Simulation summary

Compound	Symmetry	System	Functional	Remark	Result	experiment
SrIn₂Ag	P4/mmm	+3% [100] uniaxial strain	PBEsol	doubtful	strain energy 3.658 meV per atom	-
β-copper(I) iodide	P3̄m1	-	PET-OMat-S (machine-learned potential)	doubtful: it includes the strain energy of another functional's geometry	formation energy per atom -0.2 eV atom⁻¹	CuI (marshite, F-43m): formation enthalpy -67.8 kJ/mol (298 K)
wurtzite gallium nitride	-	at 10 gigapascals	PBEsol	-	cell volume per atom 11 Å3/atom	GaN (P63mc) at ambient pressure: volume 11.52 Å³/atom (diffraction)
BaYbPBr	R3m	-	HSE06	4f levels left out	computed band gap E_g 2.1 eV	-
ZrGa3	I4/mmm	-	PBE	-	density of states within about 0.2 eV of the Fermi energy 0.288 states/eV per atom; avg. Fermi velocity v_F 7.199 10⁵ m/s	-
GeO₂ (germanium dioxide)	P4₃2₁2	-	PBE	without LO-TO splitting	maximum zone-center phonon frequency (no LO-TO splitting) 889 cm⁻¹	GeO2 (rutile-type, P42/mnm): highest zone-centre phonon 873 cm⁻¹ (300 K, micro-Raman spectroscopy)
TiRuNiAl	P4mm	-	PET-OMat-S (machine-learned potential)	-	Hill shear modulus 87.90 GPa; E_Hill 226.3 GPa; C11 289.2 GPa; C12 126.9 GPa; C13 114.3 GPa; C33 308.9 GPa	-
CdMgTe₂	P3m1	-	PBEsol	-	C33 62.98 GPa; C44 10.39 GPa; Poisson's ratio (Voigt–Reuss–Hill average) 0.357; longitudinal sound velocity v_l (polycrystalline) 3.385 km/s; polycrystalline transverse sound velocity 1.596 km/s; elastic Debye temperature θ_D 165.4 K	-
Ca₃SnBr₈	P3m1	-	vdW-DF-cx	-	harmonic mean of the directional hole effective masses 2.801 m_0	-
rutile niobium dioxide	P4₂/mnm	-	PBEsol	-	D_calc 5.941 g/cm³; average nearest-neighbor distance 2.009 Å; a-axis length 4.922 Å; length of lattice vector c 2.882 Å; avg. NN distance at the Nb site (6 neighbors) 2.043 Å	density 5.9 g/cm³ (rutile type), a = 4.82, c = 2.98 Å (C4 (rutile type))
Mn₂HgS₃	P3m1	-	PBE	-	total magnetic moment per atom 1.6 μB/atom	-
TaNbO₅	Pm	+2% [100] uniaxial strain	GW (G0W0@PBE)	-	computed band gap E_g 3.2 eV	-
Ba3Ni2MoO9	P63/mmc	-	PBE+U	-	formation energy per atom -2.3 eV atom⁻¹	-
Ni (nickel)	P6/mmm	-	PBEsol	-	D_calc 9.197 g/cm³; average nearest-neighbor distance 2.305 Å; a-axis length 3.927 Å; length of lattice vector c 2.380 Å; shortest distance between nickel and a neighbouring atom 2.267 Å	Ni (cubic, Fm-3m): density 8.9 g/cm³ (293 K)
Cu2InAlO4	P2/m	-	PBE	-	cell volume per atom 12 Å3/atom	-
Pd₂Si (palladium silicide)	P6₃/mmc	-	LDA	-	density of states within about 0.2 eV of the Fermi energy 0.473 states/eV per atom	-
ScBa₂TaO₆	Amm2	-	MACE-MPA-0 (machine-learned potential)	-	lowest zone-center optical phonon frequency (negative if imaginary) 84.51 cm⁻¹	-
MnFeCo₆	P4/mmm	under biaxial strain of +1.6% in the (110) plane	vdW-DF-cx	doubtful	total magnetic moment per atom 0.9 μB/atom	-
In₂AlP₂As	P3m1	at 1 gigapascals	HSE06@PBE	-	computed lowest direct band-gap energy E_dir 1.611 eV	-
Cu₂O (cuprous oxide)	Pn3̄m	-	PBE	-	lowest zone-center optical phonon frequency (negative if imaginary) 68.89 cm⁻¹	-
TiCoCuAg	P4mm	-	PBE	doubtful	avg. Fermi velocity v_F 2.302 10⁵ m/s	-
Ga2In3AlN6	Pmm2	at 4 GPa	AM05	doubtful: the gap is so narrow that the bands may be inverted	electron effective mass m* 0.25 m_0	-
Y3TaO7	C2221	-1.5% biaxial strain in the (001) plane	PBEsol	-	maximum first-shell Ta–neighbour separation r_max 1.996 Å; out-of-plane strain normal to (001) 1.101 %	-
Mg₂CdZnO₄	Pm	-	PBEsol	doubtful: it includes the strain energy of another functional's geometry	formation energy per atom -1.9 eV atom⁻¹	-